Crystal; Symmetry; System; Theory; Remark; Result; measured
HgZnSeTe; P3m1; -; PBEsol; -; lowest q = 0 optical phonon frequency ν_opt (minus sign if imaginary) 31.01 1/cm; -
Co2Ni2Pb3Sb9; Cm; -; PBE; -; formation energy -0.07 eV per atom; -
In2AlAs3; P3m1; -2.4% uniaxial strain along [11-20]; PBEsol; -; volume 26.0 Å³ per atom; -
Sc4Ga3BN8; Pm; -; PET-OMat-S (machine-learned potential); without LO-TO splitting; ω_max(Γ) 1082 1/cm; -
PtCoCuAl; P4mm; -; PBE; -; "avg. Fermi velocity vF 2.741 10⁵ m/s; spin polarization P close to the Fermi level -43.29 %; maximum site-projected spin moment 1.017 μ_B; isotropically averaged Drude plasma energy 4.429 eV; free-carrier plasma energy in the ab plane 4.603 eV; bare c-axis plasma frequency ωp,c 4.059 eV"; -
simple cubic Bi; -; -; PET-OMAD-S (machine-learned potential); -; volume 33.3 Å³ per atom; Bi (R-3m): volume = 35.39 Å³/atom (diffraction)
Sn4SiGe3; Pm; -; MACE-MPA-0 (machine-learned potential); -; formation energy 0.08 eV per atom; -
CrMoC2; R-3m; +2% biaxial strain in the (0001) plane, other dimensions held; LDA; -; calculated E_gap 0.00 eV; -